Computed values

Within HSE06, AlCuGa4Te8 (space group P-42m, No. 111) is found to have a theoretical direct band gap of 1.123 eV and a 50th-percentile optical transition energy of 4.750 eV. Within MACE-MPA-0 (machine-learned potential), Fe5Co4Pd (space group P4/mmm) is found to have a cell volume per atom of 12.2 Å3/atom. Within r²SCAN, Bi2CaTl2 (space group P63/mmc, No. 194) is found to have a bulk modulus B of 29 GPa. AgCaLa (space group I4mm, No. 107) was studied in PBEsol, where its D_calc equals 5.328 g/cc, its mean distance to the closest neighbouring atom equals 3.163 angstrom, its unit-cell parameter a equals 3.656 angstrom, its c-axis length equals 13.38 angstrom and its average nearest-neighbor distance at the 8-coordinate Ag site equals 3.172 angstrom. Within r²SCAN, MoN5W4 (space group P-6m2, No. 187) (-1.5% biaxial strain in the (11-20) plane) (remark: doubtful) is found to have a strain energy of 12.30 meV/atom. Within r2SCAN+rVV10, W2RuNi2Si4 (space group P3m1) is found to have a cell volume per atom of 14.6 Å3/atom. Within r²SCAN, CMoNTi (space group P4/mmm, No. 123) is found to have an E_f of -0.77 eV atom⁻¹. Within r²SCAN, Ba2Sr2Zn (space group I4/mmm, No. 139) is found to have a unit-cell parameter a of 4.187 angstrom, a c-axis length of 27.82 angstrom, a D_calc of 3.508 g/cc, a mean distance to the closest neighbouring atom of 3.787 angstrom, a minimum distance from Zn to its nearest neighbors of 3.521 angstrom and a maximum distance from Zn to its first-shell neighbors of 3.521 angstrom. Within r²SCAN, Co3Mn (space group P63/mmc, No. 194) is found to have an electronic DOS in a window of about ±0.2 eV centered on the Fermi energy of 0.884 states/eV per atom, a degree of spin polarisation around EF of -67.40 % and a largest local magnetic moment (spin contribution) of 3.482 μB. As measured, Co0.75Mn0.25 (alloy, Fm-3m) has an ordered moment of 0.6 μB (for Co, average moment). Within HSE06, BaPbAl4S8 (space group P422) (+3% biaxial strain in the (100) plane, other dimensions held) is found to have a mean distance to the closest neighbouring atom of 2.405 angstrom, a minimum distance from Al to its nearest neighbors of 2.261 angstrom and a maximum distance from Al to its first-shell neighbors of 2.294 angstrom. Within PBEsol, Cs4Ag2AsP (space group Amm2) (remark: doubtful) is found to have an average electron effective mass of 0.36 mₑ. Hg4SSe3 (space group Pmm2, No. 25) was studied in r2SCAN+rVV10, where its cell volume per atom equals 28.1 Å3/atom.